With optB88-vdW, we obtain for wurtzite mercury telluride (started as wurtzite) an atomic volume of 36.6 Å3/atom. In the lab, HgTe (F-43m) shows a volume of 33.70 Å³/atom (diffraction).
Calculations on Ti3Ag [Pm-3m] with DFT-PBE yield an elastic tensor component C44 of 32.20 GPa, a Poisson's ratio from the Hill-averaged bulk and shear moduli of 0.386, a longitudinal wave velocity of the polycrystalline aggregate of 5.015 km s⁻¹, a polycrystalline transverse sound velocity of 2.159 km s⁻¹ and an elastic-constant Debye temperature T_D of 281.7 K.
Calculations on GeSi4C [P3m1] with LAK yield a DOS near E_F (about ±0.2 eV) of 0.028 states/eV per atom.
With DFT-PBEsol, we obtain for Ta3CN2 [Imm2] (+1% biaxial strain in the (001) plane) a DOS near E_F (about ±0.4 eV) of 0.231 states/eV per atom, a strain energy E_s of 4.397 meV per atom and an average in-plane stress (σ_xx + σ_yy)/2 (tensile > 0) of 6.099 GPa.
With rSCAN, we obtain for SiC [P-6m2] a calculated band gap of 0.00 eV. Experiment gives SiC (α, P63mc) a band gap of 3.0 eV (300 K, indirect).
Calculations on K2MoCl3Br3 [R3m] with AM05 yield a DOS near E_F (about ±0.2 eV) of 0.622 states/eV per atom, a spin polarization near E_F of 100 % and a highest spin moment of any atom of 1.711 μB.
With DFT-PBE, we obtain for antifluorite Rb2Se [Fm-3m] (+2.4% biaxial strain in the (110) plane, other dimensions held) a strain energy E_s of 4.603 meV per atom and an average in-plane stress (σ_xx + σ_yy)/2 (tensile > 0) of 0.680 GPa.
Calculations on Hg5Se2Te3 [C2] (-3% biaxial strain in the (001) plane) with DFT (LDA) yield an atomic volume of 29.6 Å3/atom.
Calculations on B2 CoHf with DFT-PBEsol (remark: not the ground state) yield a DOS near E_F (about ±0.2 eV) of 1.086 states/eV per atom, a Fermi-surface average of v_F of 4.064 10⁵ m/s, a spin polarization near E_F of -11.43 % and a highest spin moment of any atom of 0.298 μB.
With SCAN, we obtain for ordered Ga0.5Al0.5N [P4/mmm] (+1.6% biaxial strain in the (001) plane, other dimensions held) a calculated lowest direct band-gap energy E_dir of 2.245 eV.
With DFT-PBEsol, we obtain for Ni [Fm-3m] a compression modulus of 228 GPa. In experiments on it, the bulk modulus is 186 GPa (300 K).
Calculations on GeSi3 [Pmn21] (+1.5% biaxial strain in the (001) plane) with DFT-r2SCAN yield a lowest zone-centre optic mode frequency (negative when imaginary) of 107.7 1/cm.